FrKGaAgCl6 (F-43m) / TM / electron effective mass 0.28 m_0
W2GaC (R-3m) / HSE12s / N(E) within ~0.2 eV of E_F 0.647 states/eV per atom / mean magnitude of the group velocity on the Fermi surface 4.472 10⁵ m/s
LiUFe4Sb4 (Cmmm) / DFT (PBEsol) / D_calc 8.406 g/cm3 / average nearest-neighbor distance ⟨d_NN⟩ 2.660 Å / lattice constant a 5.018 Å / lattice parameter b 15.00 Å / length of lattice vector c 5.014 Å / mean distance between the antimony site and the 5 closest atoms 2.707 Å
CuO (P42/mmc), +1.5% shear strain between [001] and [100] / SG4 / theoretical band gap 0.00 eV
Mo6AlSi (P4/mmm) / DFT (PBEsol) / volume 14.9 A^3/atom
Os4Rh5 (I4/mmm) / DFT (PBEsol) / E_form 0.02 eV per atom
Yb2AgAuIn4 (Amm2), -3% uniaxial strain along [010] / rMS-RPBEl (remark: doubtful) / N(E) within ~0.2 eV of E_F 0.318 states/eV per atom
Pb4Fe3O8Br (P4/mmm), at 3 GPa / r2SCAN meta-GGA / volume 14.7 A^3/atom
Cr5B3 (I4/mcm), at 6 GPa / DFT (PBEsol) / volume 8.8 A^3/atom [experiment: Cr5B3 (I4/mcm) at ambient pressure: volume = 9.18 Å³/atom (diffraction)]
NbRu2Zn (Fm-3m) / vdW-DF-cx / bulk modulus B 241 GPa
LiZrIrSn (F-43m) / r2SCAN meta-GGA / bulk modulus B 149 GPa
NdBiO2Te (P21/m) / DFT (PBEsol) / E_form -1.91 eV per atom
Zr5Al2C3 (R-3m) / r2SCAN meta-GGA / D_calc 5.474 g/cm3 / average nearest-neighbor distance ⟨d_NN⟩ 2.442 Å / lattice constant a 3.329 Å / length of lattice vector c 51.78 Å / mean distance between the aluminum site and the 12 closest atoms 3.195 Å
Sc6WO12 (R-3) / PET-OMat-S+D3(BJ) (machine-learned potential) / volume 11.5 A^3/atom [experiment: volume = 11.66 Å³/atom (diffraction)]
Li9BiSb2 (Immm), -0.75% biaxial strain in the (001) plane / SevenNet-l3i5 (machine-learned potential) / volume 17.9 A^3/atom
Y3TiO (Pm-3m) / AM05 / volume 21.0 A^3/atom